Calculated properties

Crystal & Symmetry & System & Method & Remark & Result & experimental value \\
\hline
hexagonal ZrReSi & P-62m & - & r2SCAN & - & density 10.56 g/cm³; mean distance to the nearest neighbour 2.591 Å; lattice constant a 6.972 Å; lattice constant c 3.424 Å; mean distance from the Re site to its 4 nearest neighbours 2.554 Å & c = 3.457 Å \\
cubic MgTiRhIn & F-43m & - & r2SCAN & - & density 7.241 g/cm³; mean distance to the nearest neighbour 2.784 Å; lattice constant a 6.431 Å; mean distance from the In site to its 8 nearest neighbours 2.784 Å & - \\
CaReBr5Cl & P1 & - & r2SCAN+rVV10 & not the ground state & density 4.532 g/cm³; mean distance to the nearest neighbour 2.511 Å; lattice constant a 6.485 Å; lattice constant b 6.745 Å; lattice constant c 6.799 Å; mean distance from the Re site to its 6 nearest neighbours 2.501 Å & - \\
cubic LuCu₄In & F-43m & (001)-plane biaxial strain: +3.6% & r2SCAN & - & density 9.676 g/cm³; mean distance to the nearest neighbour 2.636 Å; shortest distance from Lu to its first shell of neighbours 2.924 Å; longest distance from Lu to its first shell of neighbours 3.121 Å; strain normal to the (001) plane -3.015 % & - \\
trigonal MgYPt₂Al₂ & P-3m1 & - & r2SCAN & - & density 8.476 g/cm³; mean distance to the nearest neighbour 2.687 Å; lattice constant a 4.391 Å; lattice constant c 6.540 Å; mean distance from the Y site to its 14 nearest neighbours 3.200 Å & - \\
orthorhombic Ti₂W₂CN & Imm2 & - & r2SCAN & - & density 11.04 g/cm³; mean distance to the nearest neighbour 2.050 Å; lattice constant a 4.215 Å; lattice constant b 4.333 Å; lattice constant c 8.062 Å; mean distance from the W site to its 3 nearest neighbours 2.146 Å & - \\
tetragonal VCrSe₂ & P-4m2 & - & rVV10 & - & density 5.503 g/cm³; mean distance to the nearest neighbour 2.491 Å; lattice constant a 3.548 Å; lattice constant c 6.254 Å; mean distance from the Cr site to its 8 nearest neighbours 2.500 Å & - \\
BaCoPtP2 & I-4m2 & - & r2SCAN & - & density 7.654 g/cm³; mean distance to the nearest neighbour 2.546 Å; lattice constant a 3.984 Å; lattice constant c 12.39 Å; mean distance from the Pt site to its 4 nearest neighbours 2.336 Å & - \\
rhombohedral Li₂ZrCl₆ & R-3 & - & HSE06+D3 & - & density 2.526 g/cm³; mean distance to the nearest neighbour 2.487 Å; lattice constant a 6.343 Å; lattice constant c 17.99 Å; mean distance from the Li site to its 6 nearest neighbours 2.561 Å & Li2ZrCl6 (phase not stated): density 2.5 g/cm³ (298 K) \\
BaSr2Cu & P4mm & - & r2SCAN & - & density 3.725 g/cm³; mean distance to the nearest neighbour 3.498 Å; lattice constant a 3.977 Å; lattice constant c 10.60 Å; mean distance from the Cu site to its 8 nearest neighbours 3.357 Å & - \\
monoclinic NaLi₂Fe₃O₆ & C2/m & - & HSE06 & - & density 4.300 g/cm³; mean distance to the nearest neighbour 2.054 Å; lattice constant a 5.155 Å; lattice constant b 8.937 Å; lattice constant c 5.314 Å; β of the conventional cell 108.6 ° & - \\
monoclinic K₃In₂GaO₆ & C2/m & - & r2SCAN & - & density 5.190 g/cm³; mean distance to the nearest neighbour 2.237 Å; lattice constant a 5.584 Å; lattice constant b 9.669 Å; lattice constant c 6.356 Å; β of the conventional cell 107.0 ° & - \\